Simulation summary

BLYP gives tetragonal MnAlSi (space group P4/nmm, tetragonal) (remark: doubtful: it includes the strain energy of another functional's geometry) a formation energy of -0.2 eV per atom.
GW (G₀W₀@PBE) gives trigonal CaMg₂Sb₂ (space group P3̄m1, trigonal) a calculated band gap of 1.5 eV.
GGA-PBE predicts that orthorhombic ZnGeAsP (space group I2₁2₁2₁, orthorhombic) (1/1 superlattice) has a hole mass (harmonic mean over directions) of 0.101 m_e.
SCAN predicts that TiNbCo2Pt2Al2 (space group Pmmm) (1 + 1 superlattice) (remark: doubtful: the average over energy may be far from the value at the Fermi level itself, and can even change the other way) has a density of states within about 0.4 eV of the Fermi level of 0.800 states/eV per atom.
optB88-vdW gives tetragonal In₂NSb (space group P4̄m2, tetragonal) a density of states within about 0.4 eV of the Fermi level of 0.471 states/eV per atom.
HSE gives a sheet of MoS2 (two layers, parallel, S over S) an electron affinity of 3.9 eV.
GGA-PBE predicts that triclinic SiGeTeS₃ (space group P1, triclinic) (1/1 superlattice) (remark: doubtful) has a hole mass (harmonic mean over directions) of 1.170 m_e.
r2SCAN+rVV10 predicts that a two-dimensional structure of PbBi₂Te₄ (parallel-stacked bilayer, Te on top of Bi) has an electron affinity of 4.3 eV.
As measured, GeS2 (P21/c) has a formation enthalpy of -125 kJ/mol (at 298 K, by fluorine bomb calorimetry). PBE+D3(BJ) gives orthorhombic GeS₂ (space group Ibam, orthorhombic) a formation energy of -0.4 eV per atom.
PBE+D3(BJ) predicts that a two-dimensional structure of MoSe₂ (bilayer, 0° twist, Se atop Se) has an ionization energy of 5.3 eV.
PBE+D3 predicts that a two-dimensional structure of SnTe₂ (180°-twisted bilayer, Te-on-Te stacking) has a calculated band gap of 0.0 eV.
GGA-PBEsol predicts that hexagonal Y₂Nb₂N₄SeS (space group P6̄m2, hexagonal) (1/1 superlattice) has a formation energy of -1.5 eV per atom.